Task: estimate the r2SCAN result for Al2SiO5 in Cmcm (on the lattice of Al2TiO5) (remark: without LO-TO splitting).
Answer: top zone-centre optical mode 894 cm⁻¹

Q: What does LDA give for In₂SnSTe₂ in #156 (on the lattice of In2GeSTe2) (remark: without LO-TO splitting)?
A: The top zone-centre optical mode is 182 cm⁻¹.

Q: What does PBEsol give for BaCu₂Si in #59 (remark: without LO-TO splitting)?
A: The top zone-centre optical mode is 322 cm⁻¹.

Task: estimate the PBEsol result for Lu₃CuO₆ in #2 (+3% uniaxial strain along [100]) (remark: without LO-TO splitting).
Answer: top zone-centre optical mode 629 cm⁻¹

Task: estimate the r2SCAN result for HfTi₃Ga₄Sb₄ in #107 (remark: without LO-TO splitting).
Answer: top zone-centre optical mode 254 cm⁻¹

Task: estimate the HSE06 result for Nb₂WB₆ in #166 (on the lattice of Mo2WB6) (remark: without LO-TO splitting).
Answer: top zone-centre optical mode 884 cm⁻¹

Q: What does r2SCAN give for GaAl₅P₆ in #115 (at 4 GPa) (remark: without LO-TO splitting)?
A: The top zone-centre optical mode is 511 cm⁻¹.

Q: What does HSE06 give for NiLa₃O in #221 (remark: without LO-TO splitting)?
A: The top zone-centre optical mode is 392 cm⁻¹.

Task: estimate the PET-OMat-S (machine-learned potential) result for La2IrTe in R-3m (remark: without LO-TO splitting).
Answer: top zone-centre optical mode 145 cm⁻¹

Task: estimate the PBEsol result for TlGa₂AlAs₄ in #121 (remark: without LO-TO splitting).
Answer: top zone-centre optical mode 365 cm⁻¹

Q: What does PET-OMat-S (machine-learned potential) give for Ca₃Zn in #221 (on the lattice of Ca3Mg) (remark: without LO-TO splitting)?
A: The top zone-centre optical mode is 191 cm⁻¹.

Q: What does r2SCAN give for BaSr₂O₃ in #164 (remark: without LO-TO splitting)?
A: The top zone-centre optical mode is 433 cm⁻¹.

Task: estimate the PET-OMat-S (machine-learned potential) result for Mo3RhPt2 in P4/mmm (remark: without LO-TO splitting).
Answer: top zone-centre optical mode 224 cm⁻¹

Task: estimate the SevenNet-0 (machine-learned potential) result for iron disilicide in #136 (on the lattice of FeGe2) (remark: without LO-TO splitting).
Answer: top zone-centre optical mode 413 cm⁻¹

Q: What does PBEsol give for HfNb₂C₃ in #164 (remark: without LO-TO splitting)?
A: The top zone-centre optical mode is 634 cm⁻¹.

Q: What does rigid-ion Morse (force field) give for Mg₃Zn₂O₅ in #12 (-0.75% biaxial strain in the (010) plane) (remark: without LO-TO splitting)?
A: The top zone-centre optical mode is 676 cm⁻¹.

Q: What does PBEsol give for YLa₂Al₂ in #65 (remark: without LO-TO splitting)?
A: The top zone-centre optical mode is 342 cm⁻¹.

Q: What does r2SCAN give for HgCdSn₂Sb₄ in #82 (remark: without LO-TO splitting)?
A: The top zone-centre optical mode is 178 cm⁻¹.

Q: What does r2SCAN give for InAl2As2P in P3m1 (remark: without LO-TO splitting)?
A: The top zone-centre optical mode is 389 cm⁻¹.

Q: What does PBEsol give for Sr₃InO in #221 (-1% biaxial strain in the (001) plane) (remark: without LO-TO splitting)?
A: The top zone-centre optical mode is 235 cm⁻¹.

Q: What does PBEsol give for SnSi₇ in #115 (-1.2% biaxial strain in the (001) plane) (remark: without LO-TO splitting)?
A: The top zone-centre optical mode is 493 cm⁻¹.

Q: What does CHGNet 0.3.0 (machine-learned potential) give for iron monoboride in #63 (+2.25% shear strain between [100] and [001]) (remark: without LO-TO splitting)?
A: The top zone-centre optical mode is 628 cm⁻¹.

Task: estimate the PET-MAD-S 1.6 (machine-learned potential) result for orthorhombic SrCuO₂ (at 7.5 GPa) (remark: without LO-TO splitting).
Answer: top zone-centre optical mode 618 cm⁻¹
In experiments on SrCuO2 (Cmcm) at ambient pressure, the highest zone-centre phonon is 580 cm⁻¹ (single crystal, polarized far-infrared reflectivity fit).

Task: estimate the PBEsol result for B₅N₃PAs in #44 (at 6 GPa) (remark: without LO-TO splitting).
Answer: top zone-centre optical mode 1038 cm⁻¹